AgGa (Pm-3m): calculated and measured properties

Volume: calculated: rSCAN 17.24 Å³/atom; DFT-r2SCAN 17.35 Å³/atom; DFT-PBEsol 16.89 Å³/atom; r2SCAN+D3(BJ) 16.9 Å³/atom; WC 16.98 Å³/atom; rev-vdW-DF2 17.59 Å³/atom; PET-MAD-S 1.6 (machine-learned potential) 17.38 Å³/atom; vdW-DF-cx 17.48 Å³/atom; PET-OMat-S (machine-learned potential) 17.83 Å³/atom; PET-OMAD-S (machine-learned potential) 16.82 Å³/atom; LAK 19.06 Å³/atom; GAM 18.32 Å³/atom; DFT (LDA) 16.21 Å³/atom | lab: 15.94 Å³/atom (diffraction)
Lattice constant a: calculated: DFT-r2SCAN 3.262 Å; DFT-PBEsol 3.234 Å | lab: 3.171 Å (diffraction)